Computed values

Be-ZIF with Br at the 2-position and H at the 4- and 5-positions of the linker by our DFT code (PBE-D3) -> stiffness under even strain 15.9 GPa, static permittivity 2.33, density 1.54 g/cm³
TiNbSi3Sb (Pmmn) by r²SCAN -> volume 16.2 Å³/atom
NbWO5Br (P2_1, no. 4) by r²SCAN -> volume 16.9 Å³/atom
Rb3Cu3As2 (rubidium copper arsenide) (P6_3mc, no. 186) by r2SCAN+rVV10 -> net moment 0.00 μB/atom
RbLuS2 (R-3m) by r2SCAN+rVV10 -> volume 25.7 Å³/atom; vs expt.: volume = 26.25 Å³/atom (293 K, diffraction)
K2Na3La3O7 (potassium sodium lanthanum oxide) (R3m, no. 160) by r²SCAN -> calculated least direct gap 2.26 eV
Zn-MOF-74 with Mn substituted at 3 of the six metal sites and F on the linker rings by our DFT code (rVV10) -> binding of PH3 70.8 kJ/mol, binding of CO2 39.3 kJ/mol, largest sphere that fits 11.7 Å, largest sphere that passes 10 Å
Mg2AlO2(BO3) (Pbam, no. 55) by r²SCAN -> energy of formation -3.02 eV/atom
Ra5Cl2F8 (I4/mmm) by r²SCAN -> volume 23.3 Å³/atom
surface with Br-Si-O-Si(O)-H dimer units by Quantum ESPRESSO (PBE, equivalent core) -> O 1s shift -0.46 eV, Si 2p shift of the left atom 1.61 eV
HfN on 2.1 nm HfO2 and 0.5 nm SiO2, oxygen plane with 3 N, contact plane with 4 W by our DFT code (r2SCAN) -> threshold voltage 0.0701 V, log10 of the gate leakage -3.03 A/cm², effective work function 4.27 eV
Ra2BaTiO5 (radium barium titanium oxide) (P4/mmm, no. 123) by r²SCAN -> density 7.56 g/cm³, energy above competing phases 47 meV/atom, cohesive energy 5.70 eV/atom
GeAs (I4mm), (301) surface by r2SCAN+rVV10 -> surface energy 0.60 J/m2
Gadox (gadolinium oxysulphide) by r²SCAN -> density 7.33 g/cm³, energy above competing phases -119 meV/atom, cohesive energy 6.76 eV/atom; vs expt.: density = 7.3 g/cm³ (Tb-activated phosphor)
Y2AlGe (Amm2) by GGA-PBE -> energy of formation -0.73 eV/atom
Gd2O2ClF (Amm2, no. 38) by r²SCAN -> density 6.97 g/cm³, energy above competing phases 19 meV/atom, cohesive energy 6.37 eV/atom
Si: silicon with 2 C and 1 H added, and 2 Si removed, in charge state +1, structure c23e7e by r²SCAN -> energy from the start -2.59 eV
Br/Si2Ge1/Br at an electron density of 6×10¹² cm⁻² by our DFT code (LDA, rigid bands) -> Stark shift of the gap -95 meV
LiSnOBr (P21/m) by rev-vdW-DF2 -> net moment 0.00 μB/atom
Er2MgCo2 intermetallic (Cmmm, no. 65) by r²SCAN -> density 7.58 g/cm³, energy above competing phases 8 meV/atom, states at Fermi level 0.65 per eV per atom
SnSe–SnS alloy (30% SnS) doped with Na to 10^18.57 cm⁻³ and grown at 300 °C at anion share 1 by HSE (33% exact exchange) defect energies in mass action (remark: in holes, at the solubility limit) -> log10 of the doping limit per cm³ 18.84
SrYS2 (strontium yttrium sulfide) (R-3m, no. 166), compare: mixture by GGA-PBEsol -> volume in PBEsol 22.89 Å³ per atom, formation energy in PBEsol -2.153 eV per atom
Ba2HfSe4 (barium hafnium selenide) (I4/mmm, no. 139) by r2SCAN+rVV10 -> density 5.93 g/cm³, energy above competing phases 40 meV/atom, cohesive energy 5.18 eV/atom
FER zeolite (SiO2) at 1 bar and 270 K by PBE-D3(BJ) -> energy above the quartz form 10.3 kJ/mol per T
CeCuPb intermetallic (P6_3mc, no. 186) by r²SCAN -> largest atomic moment 1.03 μB, magnetisation 0.00 T, size of the spin polarisation at Fermi level 0.0 %, lead of parallel spins over the best other order -7 meV per magnetic atom
rock-salt calcium monoselenide (Fm-3m, no. 225) by r2SCAN+rVV10 -> density 3.83 g/cm³, energy above competing phases -394 meV/atom, cohesive energy 4.79 eV/atom; vs expt.: density = 3.8 g/cm³, cohesive energy = 191 kcal/mol (298 K)
anhydrous magnesium chloride (P4_2/nmc, no. 137) by r2SCAN+rVV10 -> calculated least direct gap 5.60 eV; vs expt.: MgCl2 (R-3m): band gap = 7.5 eV (estimated from Cl K X-ray emission and absorption spectra)
Li3InO3 (lithium indium oxide) (R-3, no. 148), interstitial H atom by the study of a defect (r2SCAN, against HSE06's band edges) -> defect's formation energy in mid-gap, under the growth that favours it -0.19 eV
ScPt2B2C (I4/mmm, no. 139) by r²SCAN -> net moment 0.00 μB/atom
SrLaIr intermetallic (F-43m, no. 216), (110) slab by GGA-PBE -> surface energy 0.58 J/m2
Al2O3: α-Al2O3 with 1 O and 1 H added, in charge state −1, structure 3e3e68 by our DFT code (PBEsol) -> energy from the start 0.35 eV
InAs:Zn ([Zn] = 10^20 cm⁻³, growth temperature 700 °C, anion share 0.5) by VASP (PBEsol with hybrid band edges) -> log10 of the holes per cm³ 19.14, log10 of the solubility per cm³ 20.78, supersaturation -0.104 eV